| compound | space group | system | method | remark | calculated band gap Eg [eV] | measured |
|---|---|---|---|---|---|---|
| Mg3SnSeTe3 | R3m, rhombohedral | - | r2SCAN0+SOC | - | 1.36 | - |
| cadmium monosulfide | P42/mnm, tetragonal | - | hybrid DFT (HSE06) | - | 2.29 | CdS (wurtzite, P63mc): band gap = 2.53 eV (300 K) |
| ZrTaNb6 | Amm2, orthorhombic | +2.4% shear strain between [001] and [010] | hybrid DFT (HSE06) | - | 0.00 | - |
| Mg2PN3 | Cmc21 | +1.2% uniaxial strain along [010] | RS-DDH | - | 5.68 | unstrained Mg2PN3 (Cmc21): band gap = 5.3 eV (powder, N K-edge X-ray emission and absorption spectroscopy) |
| ordered ZnTe0.25S0.25Se0.5 | Cm, monoclinic | -1.2% uniaxial strain along [010] | HSE06@PBE | - | 1.70 | - |
| C16H4F6P2S2 | P-1, triclinic | - | rVV10 | doubtful: the cell isn't fully relaxed | 1.36 | - |
| plumbic oxide | Fm-3m, cubic | at 3 GPa | GW (G₀W₀@PBEsol) | - | 0.00 | PbO2 (β, P42/mnm) at ambient pressure: optical gap = 1.7 eV |
| C3Cl3N3 | C2/c | - | r2SCAN50+SOC | - | 8.23 | - |
| C28H18N6 | P-1, triclinic | - | HSE06+D3 | - | 0.62 | - |
| Al2PSb | I-42d | -0.8% uniaxial strain along [100] | M06-2X | doubtful: the step to a band edge, which was taken from another method's bands, may not hold here | 3.72 | - |
| IrCo3Ru | R3m | - | DFT (r2SCAN) | - | 0.00 | - |
| ordered Mg0.25Zn0.25Hg0.5Se0.25Te0.75 | Aem2, orthorhombic | - | SCAN0 | - | 1.69 | - |
| SrZrSb | I4/mmm, tetragonal | +1.2% biaxial strain in the (001) plane | TM | - | 0.00 | - |
| HfRh5 | Cmmm | -0.5% biaxial strain in the (001) plane | HSE12s | - | 0.00 | - |
| Ni7Pd2 | P-31m, trigonal | - | WC | - | 0.00 | - |
| CaCoNiSi2 | P42/mmc | - | DFT (r2SCAN) | - | 0.00 | - |
| Ru3Ni | P63/mmc, hexagonal | at 8 GPa | vdW-DF-cx | - | 0.00 | - |
| Ir4Hg3Si | I4/mmm | - | DFT (r2SCAN) | - | 0.00 | - |
| Ag8Fe | I4/mmm, tetragonal | - | DFT-PBEsol | not the ground state | 0.00 | - |
| Co3RuNi4Si4 | Cc | - | hybrid DFT (HSE06) | - | 0.00 | - |
| Pd4Se | P-421c, tetragonal | - | DFT (LDA) | - | 0.00 | band gap = 0 eV (a metal, no gap) |
| Sc2NiAl3 | R-3m, rhombohedral | - | sX-LDA | - | 0.00 | - |
| TiMo2S2Se4 | P3m1 | -3% uniaxial strain along [1-100], other dimensions held | HSE06+D3(BJ) | - | 0.00 | - |
| Ca2OsBiO6 | R-3, rhombohedral | -2% biaxial strain in the (0001) plane | hybrid DFT (HSE06) | - | 1.66 | - |
| MnRhAu | P4/nmm, tetragonal | - | DFT-PBEsol | - | 0.00 | - |
| NbMoSe4 | Pm, monoclinic | - | vdW-DF | - | 0.00 | - |
| W2TiMoSe8 | Pmm2, orthorhombic | - | hybrid DFT (HSE06) | - | 0.00 | - |
| V3MnSe8 | R-3m | - | r2SCAN+rVV10 | not the ground state | 0.00 | - |
| Fe7InN2 | Fm-3m, cubic | - | DFT-PBEsol | - | 0.00 | - |
| ZrSn2PtS8 | P3m1 | - | hybrid DFT (HSE06) | - | 1.39 | - |
| carbon dioxide | Cmce, orthorhombic | - | rVV10 | - | 6.24 | - |
| UPt | Cmcm, orthorhombic | +3.6% biaxial strain in the (001) plane, other dimensions held | PBEsol+SOC | doubtful | 0.00 | unstrained UPt (phase not stated): band gap = 0 eV (a metal, no gap) |